Computed values

- ScInAl2O6 (scandium indium aluminum oxide) (R3, rhombohedral), neutral missing indium atom, 40-atom cell, from the pure elements: PET-OMat-S (machine-learned potential) defect formation enthalpy ΔHf 7.5 eV
- WMoS4 (tungsten molybdenum sulfide) (P-6m2, hexagonal), phosphorus atom occupying a sulfur lattice site (next to 3 Mo), 6.25% P: LDA calculated largest spacing between adjacent energy levels near the Fermi level 0.561 eV, calculated energy gap between occupied and unoccupied states 0.000 eV; vs expt.: undoped WMoS4 (alloy, P63/mmc): band gap = 1.4 eV (photoluminescence at ambient conditions)
- β-Si3N4(0001) slab, 4.4 Å film: PBEsol mean distance to the closest neighbouring atom 1.669 angstrom, distance between the top and bottom atomic planes of the slab 3.617 angstrom, shortest interatomic distance 1.612 angstrom
- SrS (strontium sulfide), (001) surface slab, about 12 Å thick, with Ba for the outermost Sr: PBE E_vac − E_CBM 1.6 eV
- SnMgO2 (P21/m): MACE-MPA-0 (machine-learned potential) E_form -1.9 eV per atom
- Sc4MgZnO8 (scandium magnesium zinc oxide) (F-43m, cubic): MACE-MPA-0 (machine-learned potential) atomic volume 12 Å3/atom
- SnSi13 (tin silicide) (R3, rhombohedral), neutral missing silicon atom (site 1 of 5), 42-atom cell: PBEsol0 max. atomic spin moment ms 0.119 μ_B
- orthorhombic NiGe: r²SCAN E_form -0.3 eV per atom
- ZnTe (zinc telluride), (10-10) surface slab, about 7 Å thick, with Se for the outermost Te: r²SCAN E_vac − E_CBM 3.5 eV
- W2MoCrN4 (tungsten molybdenum chromium nitride) (Cm, monoclinic), (010) facet, 7.1 Å film: r²SCAN mean density of states in a window of roughly ±0.2 eV centred on EF 0.403 states/eV per atom, spin polarisation in the vicinity of the Fermi level 13.92 %, max. atomic spin moment ms 1.914 μ_B
- TaNb3O8 (tantalum niobium oxide) (Cmmm, orthorhombic), (010) facet, 10.5 Å film: RPBE (remark: doubtful: it includes the strain energy of another functional's geometry) surface energy γ 0.8 J/m2
- CoAg intermetallic (P-6m2, hexagonal), (11-20) facet, 9.3 Å film: PBEsol (remark: doubtful) spin polarisation in the vicinity of the Fermi level -70.04 %